Computed values

CuPt-ordered Ga2PAs (space group R3m), -1% uniaxial strain along [11-20]
functional: GFN1-xTB (tight binding)
atomic volume: 23.1 Å³ per atom

cubic perovskite PbMoO$_{3}$
functional: PW91
atomic volume: 13.1 Å³ per atom

rhombohedral FeCl$_{2}$ (space group R-3m), -0.75% biaxial strain parallel to (0001)
functional: vdW-DF2
atomic volume: 22.7 Å³ per atom
observed: unstrained FeCl2 (R-3m): volume 21.91 Å³/atom (diffraction)

orthorhombic In$_{6}$P$_{5}$As (space group C222), +3% biaxial strain parallel to (001)
functional: DFT (PBEsol)
atomic volume: 26.4 Å³ per atom